| Crystal | Symmetry | Case | Functional | Volume [Å³ per atom] | observed |
|---|---|---|---|---|---|
| BiCu5O5 | No. 12 | - | PBEsol | 11.5 | - |
| RhZnSi2 | No. 129 | +4.5% uniaxial strain along [010] | LDA | 14.1 | - |
| Ta2Ca2O7 | No. 227 | -2% biaxial strain in the (001) plane | PBEsol | 12.5 | unstrained Ta2Ca2O7 (Fd-3m): volume = 12.67 Å³/atom (diffraction) |
| Ga3In3PSb5 | No. 25 | -1.2% biaxial strain in the (001) plane | PBEsol | 23.3 | - |